Simulation summary

Q: What does DFT (PBEsol) give for a 2D slab of SbInSe2Te?
A: The lowest zone-center optical phonon frequency (negative if imaginary) is 26.32 cm⁻¹.

Task: estimate the GFN1-xTB (tight binding) result for rhombohedral Al5P2As3 (space group R3m, rhombohedral).
Answer: lowest zone-center optical phonon frequency (negative if imaginary) 41.09 cm⁻¹

Task: estimate the BLYP result for PdAu (space group R-3m) (+1.5% biaxial strain in the (0001) plane).
Answer: volume 18.0 Å³/atom

Task: estimate the DFT (PBE) result for orthorhombic Cu6SnSb (space group Pmm2, orthorhombic) (+3% uniaxial strain along [001]).
Answer: near-Fermi-level density of states (DOS, window half-width ≈ 0.2 eV) 0.233 states/eV per atom and σ_uniaxial (tensile > 0) 2.050 GPa

Q: What does GLLB-SC give for monoclinic YBiSc2In2N6 (space group C2, monoclinic) (at 2 GPa)?
A: The calculated lowest direct bandgap is 2.396 eV.

Task: estimate the DFT (PBE) result for Cu5S4Te (space group Cm).
Answer: near-Fermi-level density of states (DOS, window half-width ≈ 0.2 eV) 0.825 states/eV per atom

Q: What does CHGNet 0.3.0 (machine-learned potential) give for AlBNAs (space group R3m) (-2.25% biaxial strain in the (0001) plane, other dimensions held)?
A: The lowest zone-center optical phonon frequency (negative if imaginary) is 115.2 cm⁻¹.

Q: What does DFT (r2SCAN) give for cubic Ga3SbN4 (space group P-43m, cubic)?
A: The near-Fermi-level density of states (DOS, window half-width ≈ 0.2 eV) is 0.232 states/eV per atom.

Q: What does DFT (PBEsol) give for trigonal GaAlB2N4 (space group P3m1, trigonal)?
A: The aggregate shear-wave velocity VS is 5.690 km s⁻¹ and the elastic-constant Debye temperature TD is 927.4 K.

Q: What does optB88-vdW give for α-gallium mononitride (+1.2% uniaxial strain along [1-100])?
A: The lowest zone-center optical phonon frequency (negative if imaginary) is 133.4 cm⁻¹.

Q: What does DFT (PBE) give for tetragonal Sr2ZrNbO6 (space group P4/mmm, tetragonal) (at 3 GPa)?
A: The volumetric change is -1.776 %.

Task: estimate the LAK result for tetragonal InGaPAs (space group P-4m2, tetragonal).
Answer: volume 25.3 Å³/atom

Task: estimate the DFT (PBEsol) result for rhombohedral Hf3Si3N8 (space group R3, rhombohedral) (+0.5% uniaxial strain along [1-100]).
Answer: E(ε) − E(0) 0.136 meV per atom and σ_uniaxial (tensile > 0) 0.867 GPa

Q: What does DFT (LDA) give for cubic copper (Cu) (space group Fm-3m, cubic)?
A: The elastic stiffness c44 is 110.5 GPa, the Poisson's ratio (Hill) is 0.341, the vL (polycrystal) is 5.499 km s⁻¹, the aggregate shear-wave velocity VS is 2.700 km s⁻¹ and the elastic-constant Debye temperature TD is 408.0 K.
When it is measured, the C44 is 75.4 GPa (single crystal, 298 K, adiabatic), the Poisson's ratio is 0.33 (polycrystal, cast), the longitudinal speed of sound is 5010 m/s, or 5.01 km/s (298 K, rolled), the transverse speed of sound is 2325 m/s (293 K) and the Debye temperature is 343 K (fcc).

Task: estimate the SCAN result for monoclinic ZrTa2C3 (space group C2/m, monoclinic).
Answer: near-Fermi-level density of states (DOS, window half-width ≈ 0.4 eV) 0.271 states/eV per atom

Task: estimate the DFT (PBE) result for CdNiO2 (space group P3m1).
Answer: calculated band gap 0.00 eV

Q: What does DFT (PBE) give for trigonal K3S2O (space group P3, trigonal) (+1.6% biaxial strain in the (0001) plane) (remark: doubtful)?
A: The harmonic average of the effective mass of holes over crystal directions is 3.602 m_e.

Q: What does DFT (PBE) give for rhombohedral NiPt (space group R-3m, rhombohedral)?
A: The near-Fermi-level density of states (DOS, window half-width ≈ 0.2 eV) is 1.444 states/eV per atom, the average Fermi velocity is 3.348 10⁵ m/s, the spin polarisation near the Fermi level is -66.84 % and the largest local magnetic moment (spin contribution) is 0.814 μB.
When Ni0.5Pt0.5 (alloy, Fm-3m) is measured, the ordered moment is 0.28 μB (for Ni, magnetic diffuse neutron scattering).

Task: estimate the r²SCAN+D3(BJ) result for orthorhombic stannic selenide (SnSe2) (space group Ibam, orthorhombic) (+1.5% uniaxial strain along [100], other dimensions held).
Answer: calculated lowest direct bandgap 1.830 eV
When unstrained SnSe2 (CdI2 type, P-3m1) is measured, the smallest direct gap is 1.62 eV (single crystal, 300 K, forbidden direct transitions, optical absorption edge).

Task: estimate the rSCAN result for cubic SrSn3Te4 (space group Pm-3m, cubic).
Answer: electron effective mass m* 0.13 m_e

Q: What does DFT (r2SCAN) give for zinc-blende carborundum (remark: doubtful: it includes the strain energy of another functional's geometry)?
A: The total energy with respect to the Imm2 structure is -696.6 meV per atom.

Q: What does SevenNet-0 (machine-learned potential) give for TiMoCN (space group Cm)?
A: The volume is 10.9 Å³/atom.

Task: estimate the PBE+D3(BJ) result for orthorhombic sodium tetrabromogallate (NaGaBr4) (space group Cmcm, orthorhombic).
Answer: calculated lowest direct bandgap 3.452 eV

Task: estimate the DFT (PBE) result for orthorhombic SmCr6Pb4 (space group Amm2, orthorhombic).
Answer: formation energy from the elements 0.50 eV atom⁻¹

Q: What does AM05 give for NbVC2 (space group P4/mmm)?
A: The near-Fermi-level density of states (DOS, window half-width ≈ 0.2 eV) is 0.501 states/eV per atom and the average Fermi velocity is 5.212 10⁵ m/s.

Q: What does DFT (PBE) give for monoclinic silicon(IV) oxide (SiO2) (space group C2, monoclinic)?
A: The electron effective mass m* is 0.58 m_e.
As measured, SiO2 (amorphous) has an electron mass of 0.5 m_e (film, tunnelling effective mass, thermally grown thin oxide, Fowler-Nordheim tunnelling).

Task: estimate the rigid-ion Morse (force field) result for rhombohedral BST 50/50 (BaSrTi2O6) (space group R3m, rhombohedral) (remark: doubtful).
Answer: volume 12.5 Å³/atom

Task: estimate the PBE0@PBE result for ferroelectric lithium metatantalate (space group R3c, rhombohedral) (remark: doubtful: the k-points may have missed a band edge, or a crossing of bands).
Answer: calculated band gap 6.33 eV
Experiment gives LiTaO3 (R3c) a band gap of 4.7 eV.

Q: What does hybrid DFT (HSE06) give for a 2D slab of HfSSe?
A: The calculated lowest direct bandgap is 2.387 eV.

Q: What does DFT (PBE) give for CsCl-type TlI (space group Pm-3m)?
A: The calculated band gap is 1.77 eV.
As measured, TlI (Cmcm) has a band gap of 2.79 eV.

Task: estimate the DFT (r2SCAN) result for orthorhombic Ba2SrTi3O9 (space group Cmmm, orthorhombic).
Answer: a-axis lattice constant 5.618 Å, lattice constant b 16.84 Å, c lattice constant 3.969 Å, density 5.749 g/cm^3, average nearest-neighbour interatomic distance 2.142 Å and shortest bond length from O to its first coordination sphere 1.971 Å

Task: estimate the WC result for a 2D slab of CrPCl (+3% uniaxial strain in its plane, at right angles to a shortest lattice vector, other dimensions held) (remark: doubtful).
Answer: ionization potential (IP) 6.19 eV